DFT results

At the r2SCAN+rVV10 level, LaSbS3 (No. 14) shows an atomic volume of 25.7 A^3/atom. According to r2SCAN, Ag2Ti6O13 (No. 12) (no spin) has an atomic volume of 12.1 A^3/atom. According to optB86b-vdW, Ba2Ni2Ga (No. 166) has an atomic volume of 28.6 A^3/atom. At the r2SCANh level, Sn8O8(TeO4)(SO4)7 (No. 5) shows an atomic volume of 13.4 A^3/atom. According to r2SCAN+rVV10, RbPaF6 (Cmme) has an atomic volume of 18.4 A^3/atom. In the lab, RbPaF6 (Cmme) shows a volume of 17.73 Å³/atom (diffraction). According to HSEsol, In32TeSe32S15 (Imm2) has an atomic volume of 33.1 A^3/atom. At the HSE06+D3 level, Li3LaAs2 (No. 164) shows an atomic volume of 17.7 A^3/atom. According to r2SCANh, ordered Sn0.75Ge0.25Te (No. 160) has an atomic volume of 32.1 A^3/atom.